Calculated properties

r2SCAN+D3(BJ) predicts that monoclinic ZrTiSe4 (P2/m, #10) ((100) in-plane biaxial strain of +3%) has a cell volume per atom of 24.7 Å³/atom. Experiment gives unstrained ZrTiSe4 (P2/m) a volume of 23.13 Å³/atom (diffraction).
PET-OMat-S (machine-learned potential) gives orthorhombic Cu2SiS3 (Cmc21, #36) a cell volume per atom of 17.8 Å³/atom.
r²SCAN gives orthorhombic MoIr (Amm2, #38) a cell volume per atom of 14.8 Å³/atom. Experimentally, MoIr (Pmma) has a volume of 14.64 Å³/atom (diffraction).
LDA predicts that Al4PAsSb2 (Pmm2) has a cell volume per atom of 24.6 Å³/atom.
HSE predicts that Nb6MoZn (I4/mmm) has a cell volume per atom of 17.1 Å³/atom.
r²SCAN gives rhombohedral SnSiSe3 (R-3, #148) (remark: doubtful: it relaxed to a cell whose proportions differ from the given one's by over 8%) a cell volume per atom of 27.1 Å³/atom.
MACE-MPA-0 (machine-learned potential) predicts that triclinic CsRbHOCl (P1, #1) ((001) in-plane biaxial strain of -0.75%) has a cell volume per atom of 28.5 Å³/atom.
GGA-PBEsol gives tetragonal HfZrCu (I4mm, #107) a cell volume per atom of 18.4 Å³/atom.